{"formula": "RbAcTe2", "sg": "P63/mmc", "case": "in the CsAcTe2 lattice", "xc": "r²SCAN", "calculated smallest direct gap [eV]": 2.675}
{"formula": "SrNiF6", "sg": "R-3m", "case": "at a pressure of 8 GPa", "xc": "HSE", "calculated band gap [eV]": 4.06}
{"formula": "CsRb2Cl3", "sg": "P-3m1", "xc": "r²SCAN", "lowest optical phonon at the zone centre (negative if imaginary) [cm⁻¹]": 47.82}
{"formula": "Ga4S4TeSe", "sg": "Imm2", "xc": "PET-OMAD-S (machine-learned potential)", "lowest optical phonon at the zone centre (negative if imaginary) [cm⁻¹]": 49.72}
{"formula": "Fe3Ni2", "sg": "C2/m", "xc": "EAM (force field)", "shear modulus (Hill average) [GPa]": 50.36, "Young's modulus (Hill average) [GPa]": 135.5, "Poisson's ratio (Hill average)": 0.346, "longitudinal speed of sound in a polycrystal [km/s]": 5.118, "transverse speed of sound in a polycrystal [km/s]": 2.485, "elastic Debye temperature [K]": 367.2, "measured": "Fe0.60Ni0.40 (alloy, Fm-3m): shear modulus = 72 GPa (paramagnetic-state modulus)"}
{"formula": "ZnRhF6", "sg": "R-3", "xc": "r²SCAN", "calculated band gap [eV]": 0.35}
{"formula": "SrCu2SiS3Se", "sg": "P1", "xc": "HSE", "transverse speed of sound in a polycrystal [km/s]": 2.170, "elastic Debye temperature [K]": 258.9}
{"formula": "LiCuHfBr6", "sg": "R3", "case": "shear strain of +1.5% between the [1-100] and [0001] directions", "xc": "optB88-vdW", "calculated smallest direct gap [eV]": 2.094}
{"formula": "Ca2GeI6", "sg": "R-3m", "xc": "r2SCAN+D3(BJ)", "remark": "without LO-TO splitting", "top optical phonon [cm⁻¹]": 238}
{"formula": "B2PAs", "sg": "Pmc21", "xc": "PET-OMat-S (machine-learned potential)", "remark": "without LO-TO splitting", "top optical phonon [cm⁻¹]": 753}
{"formula": "Y3Rh2Ag", "sg": "P4/mmm", "case": "+1.5% biaxial strain in the (001) plane", "xc": "GGA-PBEsol", "strain normal to the (001) plane [%]": -1.959}
{"formula": "ScSb3Se4Te2", "sg": "Pm", "xc": "r2SCAN+D3(BJ)", "lattice constant a [Å]": 7.110, "lattice constant b [Å]": 4.061, "lattice constant c [Å]": 10.09, "density [g/cm³]": 5.765, "mean distance to the nearest neighbour [Å]": 2.785, "β of the conventional cell [°]": 103.9}
{"formula": "CuInGa4Se8", "sg": "P-42m", "xc": "HSE", "calculated smallest direct gap [eV]": 1.441}
{"formula": "Ca2CuO3", "sg": "Immm", "case": "+1.5% uniaxial strain along [001]", "xc": "GGA-PBEsol", "remark": "without LO-TO splitting", "top optical phonon [cm⁻¹]": 675, "measured": "unstrained Ca2CuO3 (Immm): highest zone-centre phonon = 670 cm⁻¹ (powder, FTIR transmission)"}
{"formula": "MoPt", "sg": "P4/mmm", "xc": "PET-OMat-S (machine-learned potential)", "lowest optical phonon at the zone centre (negative if imaginary) [cm⁻¹]": 125.5}
{"formula": "HfGe2", "sg": "Cmcm", "case": "+0.75% biaxial strain in the (001) plane", "xc": "r²SCAN", "remark": "without LO-TO splitting", "top optical phonon [cm⁻¹]": 236}
{"formula": "In4GaN2Sb3", "sg": "R3m", "xc": "PET-OMat-S (machine-learned potential)", "remark": "without LO-TO splitting", "top optical phonon [cm⁻¹]": 514}
{"formula": "Mg2CdZn2O5", "sg": "R-3m", "xc": "PET-MAD-S 1.6 (machine-learned potential)", "volume [Å³ per atom]": 10.2}
{"formula": "Ca2CdO3", "sg": "Immm", "xc": "r²SCAN", "volume [Å³ per atom]": 14.3}
{"formula": "LaY3", "sg": "P-6m2", "xc": "r²SCAN", "density [g/cm³]": 4.855, "mean distance to the nearest neighbour [Å]": 3.573, "lattice constant a [Å]": 3.719, "lattice constant c [Å]": 11.59, "mean distance from the Y site to its 12 nearest neighbours [Å]": 3.651}
{"formula": "LiSnF3", "sg": "R3m", "case": "in the LiGeF3 lattice", "xc": "DD-r2SCANH", "calculated smallest direct gap [eV]": 6.599}
{"formula": "SrCu2O3", "sg": "Cmmm", "xc": "PBEsol+DMFT", "largest lasting moment of a d shell in the paramagnet [μB]": 0.794, "largest instantaneous moment of a d shell [μB]": 0.920}
{"formula": "CsErS2", "sg": "R-3m", "case": "+2.4% biaxial strain in the (0001) plane, other dimensions held", "xc": "PET-OMat-S (machine-learned potential)", "energy relative to the unstrained cell [meV/atom]": 10.06, "mean in-plane stress, positive in tension [GPa]": 2.224}
{"formula": "Hg4ZnSe2Te3", "sg": "Imm2", "case": "shear strain of +1.5% between the [001] and [010] directions", "xc": "Stillinger-Weber (force field)", "remark": "without LO-TO splitting", "top optical phonon [cm⁻¹]": 288}